Computed values

| Formula | Space group | Method | Remark | Result | measured |
|---|---|---|---|---|---|
| CdMg2As2 | Ibca, no. 73 | r²SCAN | - | a-axis lattice thermal conductivity at 300 K (r2SCAN, phonon BTE) 1.84 W m⁻¹ K⁻¹; κph(300 K) parallel to b from the Peierls–Boltzmann equation at the r²SCAN level 1.86 W m⁻¹ K⁻¹; c-axis lattice thermal conductivity at 300 K from the Boltzmann transport equation with r2SCAN 1.84 W m⁻¹ K⁻¹; phonon mean-free-path at a normalised accumulated thermal conductivity of 0.5 at 300 K (Peierls–Boltzmann equation, r²SCAN) 102.3 nm; average LTC at 300 K excluding isotope scattering, from r2SCAN Boltzmann transport calculations 1.86 W m⁻¹ K⁻¹; relative weight of four-phonon processes in the scattering of heat-conducting phonons at 300 K (r2SCAN Boltzmann transport) 9.6 % | - |
| Ba3SiO | Pnma, no. 62 | r²SCAN+rVV10 | - | a-axis lattice thermal conductivity at 300 K (r2SCAN, phonon BTE) 1.45 W m⁻¹ K⁻¹; κph(300 K) parallel to b from the Peierls–Boltzmann equation at the r²SCAN level 1.50 W m⁻¹ K⁻¹; c-axis lattice thermal conductivity at 300 K from the Boltzmann transport equation with r2SCAN 1.56 W m⁻¹ K⁻¹; phonon mean-free-path at a normalised accumulated thermal conductivity of 0.5 at 300 K (Peierls–Boltzmann equation, r²SCAN) 8.6 nm; average LTC at 300 K excluding isotope scattering, from r2SCAN Boltzmann transport calculations 1.51 W m⁻¹ K⁻¹; relative weight of four-phonon processes in the scattering of heat-conducting phonons at 300 K (r2SCAN Boltzmann transport) 12.3 % | thermal conductivity = 1 W/(m K) (polycrystal, 87% dense, 300 K, less the electrons' part, laser flash) |
| alpha-LiBO2 | - | r²SCAN | - | a-axis lattice thermal conductivity at 300 K (r2SCAN, phonon BTE) 10.03 W m⁻¹ K⁻¹; κph(300 K) parallel to b from the Peierls–Boltzmann equation at the r²SCAN level 14.23 W m⁻¹ K⁻¹; c-axis lattice thermal conductivity at 300 K from the Boltzmann transport equation with r2SCAN 5.13 W m⁻¹ K⁻¹; phonon mean-free-path at a normalised accumulated thermal conductivity of 0.5 at 300 K (Peierls–Boltzmann equation, r²SCAN) 26.3 nm; average LTC at 300 K excluding isotope scattering, from r2SCAN Boltzmann transport calculations 9.88 W m⁻¹ K⁻¹; relative weight of four-phonon processes in the scattering of heat-conducting phonons at 300 K (r2SCAN Boltzmann transport) 26.0 % | - |
| RuGaO4 | P2_1/c, no. 14 | r²SCAN | without scattering by spins | a-axis lattice thermal conductivity at 300 K (r2SCAN, phonon BTE) 17.03 W m⁻¹ K⁻¹; κph(300 K) parallel to b from the Peierls–Boltzmann equation at the r²SCAN level 14.96 W m⁻¹ K⁻¹; c-axis lattice thermal conductivity at 300 K from the Boltzmann transport equation with r2SCAN 17.26 W m⁻¹ K⁻¹; average LTC at 300 K excluding isotope scattering, from r2SCAN Boltzmann transport calculations 17.24 W m⁻¹ K⁻¹; largest principal value of the r2SCAN BTE lattice thermal conductivity tensor at 300 K 20.36 W m⁻¹ K⁻¹ | - |